ordered ZnS0.75Se0.25 [P3m1], under biaxial strain of -2% in the (0001) plane by PBE => lattice constant a 3.822 Å, lattice constant c 25.83 Å, density 4.437 g/cm³, mean distance to the nearest neighbour 2.356 Å, shortest distance from S to its first shell of neighbours 2.343 Å, longest distance from S to its first shell of neighbours 2.359 Å
HfTiO4 [P-4m2], on the lattice of HfZrO4 by r2SCAN => calculated smallest direct gap 2.597 eV
bcc iron by PBEsol => net magnetic moment 2.12 μB/atom; vs expt.: saturation moment per atom = 2.22 μB (ground state)
hafnium disulfide, 2D form, uniaxial strain ε_yy = +3%, y in-plane and ⊥ shortest lattice vector by PBE => electron affinity 5.02 eV
Ba3TaTi2O9 (barium tantalum titanium oxide) [P4/mmm], strained +3.38% in shear between [100] and [001] by PBE (remark: doubtful) => density of states within about 0.4 eV of the Fermi level 0.196 states/eV per atom
TiNbO4 (titanium niobium oxide) [I-4m2], uniaxial strain ∥ [110]: +1.6%, transverse dimensions constant by r2SCAN => mean distance to the nearest neighbour 2.008 Å, shortest distance from Ti to its first shell of neighbours 2.016 Å, longest distance from Ti to its first shell of neighbours 2.035 Å
AuGaO2 (gold gallium oxide) [P63/mmc] by PBE => bulk modulus 152 GPa
ordered Cd0.25Zn0.75Se0.5Te0.5 [P-4m2] by r2SCAN (remark: doubtful: it includes the strain energy of another functional's geometry) => formation energy -0.66 eV/atom
Ni-Cu-Al compound Ni5Cu3Al4 [P3m1], pressurized to 20 GPa by PBEsol => calculated band gap 0.00 eV
GeSi5N8 [Pm] by vdW-DF-cx => calculated band gap 4.10 eV
Ti2GeO6 [C2] by HSE06 => calculated smallest direct gap 5.537 eV
Ba2ScTaO6 (barium scandium tantalum oxide) [Pmm2], under biaxial strain of -3% in the (010) plane by PBE => calculated smallest direct gap 1.306 eV; vs expt.: unstrained Ba2ScTaO6 (Fm-3m): band gap = 4.66 eV (powder, diffuse reflectance)
hcp indium [P63/mmc] by MACE-MPA-0 (machine-learned potential) => lowest optical phonon at the zone centre (negative if imaginary) 18.83 cm⁻¹
ordered PbZr0.5Ti0.5O3 [I4mm], pressurized to 5 GPa by PBE => enthalpy relative to the P4/mmm structure -27.48 meV/atom
Mn3Cu3CdAl5 [P4mm] by PBEsol => density 6.303 g/cm³, mean distance to the nearest neighbour 2.574 Å, lattice constant a 2.808 Å, lattice constant c 20.15 Å, mean distance from the Cd site to its 12 nearest neighbours 2.810 Å
SbAlNP [R3m] by LDA => bulk modulus 86 GPa
alpha-NaS [P-62m], +2% biaxial strain in the (0001) plane by LDA => hole mass (harmonic mean over directions) 1.032 m_e
PbZnO2 (lead zinc oxide) [P4mm] by r2SCAN+rVV10 => volume 16.1 Å³/atom
Hf-Zr-Cr compound HfZr2Cr [Pmmm] by MACE-MPA-0 (machine-learned potential) => volume 20.7 Å³/atom
InGa [R-3m] by rSCAN => mean Fermi velocity 14.79 10⁵ m/s
NiAs-type vanadium phosphide [P63/mmc] by PBE (remark: doubtful) => mean Fermi velocity 2.294 10⁵ m/s
ScAlN2 [R-3m], +1% biaxial strain in the (11-20) plane by PBE (remark: without LO-TO splitting) => highest zone-center phonon frequency 655 cm-1
lead selenide, 2D form by PET-OMAD-S (machine-learned potential) => lowest optical phonon at the zone centre (negative if imaginary) 34.16 cm⁻¹
Mn3PO7 [R3m] by PBE+U => formation energy -2.13 eV/atom
W2MoO9 (tungsten molybdenum oxide) [Cmmm], biaxially strained by +3% in the (100) plane, cell otherwise fixed by PBEsol => energy relative to the unstrained cell 38.42 meV/atom, mean in-plane stress, positive in tension 13.22 GPa
α-Si3N4 [P31c], -2.25% biaxial strain in the (0001) plane, other dimensions held by PBE (remark: doubtful) => energy relative to the unstrained cell 19.07 meV/atom
HfZr2WF12 (hafnium zirconium tungsten fluoride) [R-3m] by PBEsol => volume 17.3 Å³/atom
SnGe13 (tin germanide) [Cm], under biaxial strain of -3% in the (010) plane by PBE => longest distance from Sn to its first shell of neighbours 2.607 Å, strain normal to the (010) plane 1.742 %
marcasite iron(II) disulfide by PBEsol => formation energy -0.73 eV/atom; vs expt.: formation enthalpy = -169.4 kJ/mol, or -0.5852 eV/atom (marcasite, 298 K)
AsVSe4 [P-6m2] by r2SCAN+rVV10 => calculated band gap 0.00 eV
PdAu [I4/mmm] by SCAN => calculated band gap 0.00 eV
MgCu2-type SrAl2 [Fd-3m] by PBE => bulk modulus 48 GPa